Measurements on FeSi2 (P4/mmm) find a = 2.725, c = 5.202 Å (diffraction). α-iron disilicide was studied in r2SCAN, where its a-axis lattice constant equals 2.680 Å and its unit-cell parameter c equals 5.107 Å.

Within PBEsol, the (010) face of BaSr2RhO5 (Immm, #71) (slab thickness = 8.9 Å) is found to have a workfunction of 3.97 eV.